formula & symmetry & case & method & remark & result & expt. \\
\hline
Al$_3$As$_4$Ga$_3$Sb$_2$ & P3m1, no. 156 & - & PET-OMAD-S (machine-learned potential) & doubtful: the cell and its end members may not have kept one structure & energy relative to the composition-weighted average of Ga$_3$SbAs$_2$ and Al$_3$SbAs$_2$ in their P3m1 forms 2.606 meV per atom & - \\
Na2ClBr & R-3m & (10-10) surface, 10.8 Å film & HSE03 & - & calculated min. direct gap 3.771 eV & - \\
SSeZr & P3m1, no. 156 & 2D sheet, 5 layers thick & rev-vdW-DF2 & doubtful & E$_{vac}$ − E$_{CBM}$ 5.44 eV & - \\
ZnSnSb2 & P-4m2 & (001) surface, 18.8 Å film & GGA-PBEsol & - & calculated VBM–CBM gap 0.00 eV & bulk ZnSnSb2 (phase not stated): band gap 0.4 eV (298 K) \\
Al$_3$AsP$_2$ & I$\bar{4}$m2, no. 119 & - & r2SCAN+D3(BJ) & doubtful: it includes the strain energy of another functional's geometry & formation enthalpy -0.67 eV/atom & - \\
hcp Ir & P63/mmc & (10-10) surface, 14.1 Å film & vdW-DF-C09 & - & surface energy per unit area 3.42 J/m² & - \\
Bi$_2$O$_6$Sr & P$\bar{3}$1m, no. 162 & - & GGA-PBEsol & - & atomic volume 16.0 Å^3/atom & volume 15.77 Å³/atom (diffraction) \\
MgSe$_2$Zn(10$\bar{1}$0) surface & R$\bar{3}$m, no. 166 & 4.4 Å slab & r²SCAN & - & mean nearest-neighbour distance 2.450 Å; film thickness (nucleus to nucleus) 3.840 Å; shortest interatomic distance 2.340 Å & - \\
ClNZr & R$\bar{3}$m, no. 166 & neutral point defect V$_{\mathrm{Cl}}$, 24-site supercell, all Δμ = 0 relative to the elemental phases & PBE+D3(BJ) & - & ΔE$_f$ 3.75 eV & - \\
Al$_2$AsB$_2$PSb$_2$ & R3m, no. 160 & - & MACE-MPA-0 (machine-learned potential) & - & atomic volume 20.5 Å^3/atom & - \\
V2C & P-3m1 & (10-10) surface, 7.5 Å film & GGA-PBEsol & - & work function φ 3.32 eV & - \\
CN$_2$Ti$_2$Zr(110) surface & I4mm, no. 107 & 6.5 Å slab & GGA-PBEsol & doubtful & density of states within about 0.2 eV of the Fermi energy 0.288 states/eV per atom & - \\